- Zn₂TiSi (space group P4/mmm, tetragonal): MACE-MPA-0 (machine-learned potential) Hill shear modulus 66.74 GPa, Hill Young's modulus E_H 170.6 GPa, C11 201.4 GPa, C12 104.5 GPa, C13 85.87 GPa, C33 199.6 GPa
- greenockite (cadmium(II) sulfide), uniaxial strain ∥ [112̄0]: +2%: DFT (r2SCAN) (remark: without LO-TO splitting) highest phonon wavenumber at q = 0 (without LO–TO splitting) 295 cm^-1 [observed: CdS (F-43m): highest zone-centre phonon = 246 cm⁻¹ (film, 4.1 nm, 100 K, in situ resonant Raman)]
- orthorhombic dicadmium stannate: DFT (PBEsol) lowest optical-branch frequency at the BZ center (negative for an imaginary mode) 73.86 cm^-1
- V₂Cs₂TeSSe₄ (space group P1, triclinic): rSCAN (remark: doubtful: it includes the strain energy of another functional's geometry) E_f -0.95 eV atom⁻¹
- OsBaO₃ (space group Pm3̄m, cubic), at p = 4 GPa: BEEF-vdW calculated E_g 0.00 eV [observed: OsBaO3 (Pm-3m) at ambient pressure: band gap = 0 eV (a metal, no gap)]
- MgSn2S3 (space group Immm): AM05 (remark: doubtful: the gap is so narrow that the bands may be crossed or inverted) calculated direct band gap 0.697 eV
- Pt₄MoW (space group P4/mmm, tetragonal), uniaxial strain ∥ [001]: +1.6%: PBEsol+SOC near-Fermi-level density of states (DOS, window half-width ≈ 0.2 eV) 0.672 states/eV per atom
- RuO2 (space group P42/mnm): GFN1-xTB (tight binding) (remark: without LO-TO splitting) highest phonon wavenumber at q = 0 (without LO–TO splitting) 532 cm^-1 [observed: highest zone-centre phonon = 716 cm⁻¹ (rutile, single crystal, B2g, highest of Raman-active modes only, Raman scattering)]
- Ir6SiGe (space group I-42m): PET-MAD-S 1.6 (machine-learned potential) Hill shear modulus 87.21 GPa, Hill Young's modulus E_H 235.5 GPa, highest Γ-point phonon frequency of the simulation cell 384.3 cm^-1, excess enthalpy over a mechanical mixture of I4/mcm Ir₃Si and I4/mcm Ir₃Ge 3.838 meV per atom, Poisson's ratio (Hill) 0.350, polycrystalline P-wave velocity 4.507 km/s
- BaGa2H2 (space group P-3m1): hybrid DFT (HSE06) volume 17.5 Å³/atom [observed: volume = 17.40 Å³/atom (diffraction)]
- LiTeO3F (space group C2/m): MS-B86bl electron effective mass 0.70 mₑ
- OsPSb (space group Pmn2₁, orthorhombic): PET-OMat-S+D3(BJ) (machine-learned potential) lowest optical-branch frequency at the BZ center (negative for an imaginary mode) 105.9 cm^-1, directionally averaged lattice thermal conductivity κ_L at 300 K 32.15 W/(m K), Tr(κ_L)/3 at 300 K with zero isotopic mass variance 33.41 W/(m K)
- SnHgCu₂STe₃ (space group Cm, monoclinic), at p = 1.5 GPa: DFT (r2SCAN) (remark: without LO-TO splitting) highest phonon wavenumber at q = 0 (without LO–TO splitting) 301 cm^-1
- MgYNi2Ga2 (space group P-3m1): PET-OMat-S (machine-learned potential) volume 16.8 Å³/atom
- kotulskite (palladium monotelluride) (space group P6₃/mmc, hexagonal), ε = +2.4% along [11̄00], all other strain components zero: PET-OMat-S (machine-learned potential) (remark: without LO-TO splitting) highest phonon wavenumber at q = 0 (without LO–TO splitting) 167 cm^-1
- HgBaRbAs (space group F4̄3m, cubic): PBEsol+D3(BJ) volume 30.4 Å³/atom
- WTaO₄ (space group P4̄2₁m, tetragonal): DFT (PBEsol) volume 11.4 Å³/atom
- BiIrTe (space group Pca2₁, orthorhombic): DFT (r2SCAN) crystallographic density D_x 12.40 g/cm3, mean nearest-neighbor separation 2.701 Å, cell length a 6.569 Å, lattice parameter b 6.566 Å, cell length c 6.568 Å, ⟨d_NN⟩ (Bi site, 4-fold coordination) 2.796 Å [observed: BiIrTe (mayingite, Pa-3): density = 12.77 g/cm³ (from X-ray cell)]
- RhIr₂Fe (space group I4̄m2, tetragonal), at p = 4 GPa: LAK magnetic moment 0.95 Bohr magnetons per atom
- ZnMgO₂ (space group I4̄2d, tetragonal): r2SCAN0+SOC calculated direct band gap 4.816 eV [observed: ZnMgO2 (alloy, P63mc): band gap = 4.5 eV (film)]
- MgPtRhHf (space group I4̄m2, tetragonal): PBEsol+DMFT largest lasting magnetic moment of any d shell in the paramagnetic regime 0.031 μB, highest instantaneous on-site magnetic moment of the d electrons 1.135 μB, quasiparticle mass renormalization 1.030
- Tl2H2I3Br (space group Fmm2), +1% biaxial strain in the (001) plane: DFT-LDA volume 28.8 Å³/atom
- AgTi₃ (space group Pm3̄n, cubic): HISS volume 16.6 Å³/atom [observed: AgTi3 (P4/mmm): volume = 17.31 Å³/atom (diffraction)]
- GeSi₅C₂ (space group Amm2, orthorhombic), at p = 4.5 GPa: DFT (r2SCAN) maximum first-shell bond length around silicon 2.274 Å, relative volume change -3.233 %